Computed values

AM05 predicts that Be$_4$FeGe (#216) (with the lattice vectors of Be$_4$FeSi) has a shear modulus (Hill average) of 142.4 GPa, a Young's modulus (Hill average) of 348.9 GPa, an elastic constant C11 of 448.3 GPa, an elastic constant C12 of 92.74 GPa, an elastic constant C44 of 122.8 GPa and a Poisson's ratio (Hill average) of 0.225.
MACE-MPA-0+D3(BJ) (machine-learned potential) gives Na3ReO4 (Imm2) a lowest optical phonon at the zone centre (negative if imaginary) of -91.85 cm⁻¹.
As measured, SrTe (Fm-3m) at ambient pressure has a smallest direct gap of 3.6 eV (optical spectroscopy). M06-SX predicts that CsCl-type strontium monotelluride (#221) (at 3 GPa) has a calculated band gap of 1.0 eV.
rVV10 predicts that C$_{20}$H$_{10}$N$_4$O$_2$ (#2) has a mean electron effective mass of 1.91 m_e.
optB88-vdW gives HfZr$_2$PtAu$_2$Al$_3$ (#38) (-3% isotropic strain within the (001) plane) a volume of 18 Å³/atom.
WC predicts that LaCoSn$_4$ (#63) (with the lattice vectors of LaCoIn$_4$) has a density of states within about 0.4 eV of the Fermi level of 0.594 states/eV per atom.
r2SCAN gives Ba2MnS4 (Fmmm) (remark: not the ground state) a density of 4.388 g/cm³, a mean distance to the nearest neighbour of 2.604 Å, a lattice constant a of 6.680 Å, a lattice constant b of 6.681 Å, a lattice constant c of 15.53 Å and a mean distance from the S site to its first shell of neighbours of 2.382 Å.
Measurements on C3H3N3S3 (P-1) find a volume of 13.54 Å³/atom (173 K, diffraction). r²SCAN+D3(BJ) gives C3H3N3S3 (P-1) a volume of 13 Å³/atom.
v2-sregTM predicts that CrSn (P213) (on the lattice of CrGe) has a net magnetic moment of 0.5 μB/atom.
PET-OMAD-S (machine-learned potential) predicts that Y6WSe12 (R-3) has an elastic constant C44 of 26.75 GPa, a Poisson's ratio (Hill average) of 0.318, a longitudinal speed of sound in a polycrystal of 3.838 km/s, a transverse speed of sound in a polycrystal of 1.982 km/s and an elastic Debye temperature of 224.7 K.
HSE12s predicts that Nb$_3$Ru$_4$In (#166) (-0.75% isotropic strain within the (0001) plane) has a calculated band gap of 0.0 eV.
rVV10 predicts that C22H25Br2NO2S2Pb (P-1) has a hole mass (harmonic mean over directions) of 3.866 m_e, a shear modulus (Hill average) of 1.98 GPa, a Young's modulus (Hill average) of 5.57 GPa and a Poisson's ratio (Hill average) of 0.405.
rVV10 gives TaNb$_2$WSe$_8$ (#25) a calculated band gap of 0.0 eV.
r2SCAN predicts that Mn$_2$Pd$_3$Ni (#12) (uniaxial ε_[010] = -2.4%, ε$_⊥$ = 0) has a mean distance to the nearest neighbour of 2.630 Å, a shortest distance from Mn to its first shell of neighbours of 2.626 Å and a longest distance from Mn to its first shell of neighbours of 2.959 Å.
r2SCAN gives fcc gold (+1.5% (111) biaxial strain, out-of-plane dimension fixed) an extinction coefficient at 193 nm of 1.340.
TASK predicts that Sc$_4$PSeS$_2$ (#74) (ordered Imma structure with 62% unlike-atom pairs) has a density of states within about 0.4 eV of the Fermi level of 0.442 states/eV per atom.